Task: estimate the HSE06 result for Li3CeBi2 (P-3m1, no. 164) ((10-10) in-plane biaxial strain of +1.5%).
Answer: atomic volume 24.3 Å³/atom
As measured, unstrained Li3CeBi2 (P-3m1) has a volume of 23.63 Å³/atom (200 K, diffraction).

Q: What does SG4 give for InAl3P2SbAs (Amm2, no. 38) (at 3 gigapascals)?
A: The lowest zone-center optical phonon frequency (negative if imaginary) is -31.39 cm-1.

Q: What does HSE06 give for TiCuGa2 (P4/mmm)?
A: The elastic stiffness coefficient c13 is 82.71 GPa, the elastic stiffness coefficient c33 is 213.0 GPa, the elastic stiffness coefficient c44 is 82.16 GPa, the polycrystalline Poisson's ratio ν (Hill average) is 0.253, the polycrystalline P-wave velocity is 5.574 km/s and the polycrystalline transverse sound velocity is 3.206 km/s.

Task: estimate the r2SCAN result for MnCo2Bi (Immm, no. 71).
Answer: total magnetic moment per atom 1.51 Bohr magnetons per atom